We ran PBE on tetragonal platinum monosulfide and found that its lattice constant a is 3.536 Å and its lattice constant c is 6.108 Å. When it is measured, a = 3.47, c = 6.11 Å (cooperite, tetragonal).

When UO2 [Fm-3m] is calculated with revPBE, the net moment is 0.67 μB/atom.

When B2 cesium chloride is calculated with vdW-DF2, the bulk modulus is 18 GPa. Measurements on CsCl (Pm-3m) find a bulk modulus of 18.2 GPa (295 K, average of room-temperature measurements in Landolt-Börnstein).

When GaCl₃ (gallium(III) chloride) [C2/m] is calculated with HSEsol, the energy of formation is -1.24 eV/atom. In experiments on it, the formation enthalpy is -525 kJ/mol (298 K, thermochemical tables).

When full-Heusler Ru₂SiV is calculated with MACE-MPA-0 (a learned potential that was trained on PBE), at its own relaxed structure and not DFT's, the energy of formation is -0.56 eV/atom.

We ran r2SCAN+rVV10 with independent particles and G0W0's gap on rock-salt PbTe [Fm-3m] (on the r2SCAN+rVV10 structure) and found that its electronic permittivity is 21.3. In the lab, it shows an electronic permittivity of 32.8.

When akimotoite (MgSiO3) [R-3] is calculated with PBEsol, the calculated least direct gap is 6.14 eV. Experiment gives MgSiO3 (enstatite, Pbca) a band gap of 8.8 eV (300 K, normal-incidence specular reflectance).

We ran MS2 on Ba₃Ho₂P₄S₁₆ [Pbcn] and found that its volume is 25.2 Å³/atom. Experimentally, it has a volume of 24.58 Å³/atom (293 K, diffraction).

When LaCoGe3 [I4mm] is calculated with PBE, the energy of formation is -0.61 eV/atom.

We ran optB88-vdW on MnP-type NiSi [Pnma] and found that its energy of formation is -0.43 eV/atom. Measurements on it find a formation enthalpy of -86.3 kJ/mol, or -0.447 eV/atom.

When TbN (terbium mononitride) [Fm3̄m] is calculated with PBE+D3, the isotropic shear modulus is 127 GPa, the isotropic Young's modulus is 304 GPa, the isotropic Poisson's ratio is 0.197, the elastic constant C11 is 354 GPa, the elastic constant C12 is 73.9 GPa and the elastic constant C13 is 73.9 GPa.

When F₂S₃SnSr₂ [Pnma] is calculated with B3LYP, the calculated band gap is 3.45 eV. Measurements on F2S3SnSr2 (orthorhombic) find a band gap of 3.06 eV.

When hauerite (manganese disulfide) is calculated with SCAN (remark: in its own antiferromagnetic order), the net moment is 0.00 μB/atom.

When titanium aluminum carbide 312 MAX phase is calculated with HSEsol, the isotropic shear modulus is 153 GPa, the isotropic Young's modulus is 360 GPa, the isotropic Poisson's ratio is 0.175, the elastic constant C11 is 420 GPa, the elastic constant C12 is 85.9 GPa and the elastic constant C13 is 77.3 GPa. Measurements on it find a shear modulus of 124 GPa, a Young's modulus of 297.5 GPa (295 K, pulse-echo ultrasound) and a Poisson's ratio of 0.2 (295 K, pulse-echo ultrasound).

When B2 thallium(I) bromide is calculated with vdW-DF2, the energy of formation is -0.97 eV/atom. Measurements on TlBr (Pm-3m) find a formation enthalpy of -41.2 kcal/mol (298 K).

We ran revPBE on cubic perovskite rubidium manganese trifluoride and found that its volume is 16.7 Å³/atom.

When K₄Nb₆O₁₇ (tetrapotassium hexaniobate) [Pna2₁] (using the r²SCAN-relaxed structure) is calculated with PBEsol-1/2, the calculated least direct gap is 4.56 eV. In the lab, K4Nb6O17 (Pna21) shows a band gap of 3.3 eV (approximate value).

When MnB4 [P21/c] is calculated with MS2 (remark: in its own antiferromagnetic order), the net moment is 0.00 μB/atom.

We ran B3LYP on geikielite (MgTiO3) [R-3] (remark: without LO-TO splitting) and found that its top optical phonon is 716 cm-1. Experimentally, MgTiO3 (R-3) has a highest zone-centre phonon of 714 cm⁻¹ (powder, 293 K, Raman spectroscopy).

We ran AM05 on InP₂Se₆Tl [P1̄] (remark: it relaxed far from the starting structure) and found that its volume is 30.5 Å³/atom. Experimentally, it has a volume of 26.06 Å³/atom (175 K, diffraction).

When rutile ZnF2 [P42/mnm] is calculated with r2SCAN, the static permittivity is 7.5.

When IrO₂ (iridium dioxide) [P4₂/mnm] is calculated with vdW-DF-cx, the net moment is 0.00 μB/atom.

We ran SCAN on rock-salt tin(II) telluride [Fm3̄m] and found that its lattice constant a is 6.344 Å. Measurements on it find a = 6.318 Å.

We ran r2SCAN0 on EuGeK₂Se₅ [P2₁/c] and found that its net moment is 0.78 μB/atom.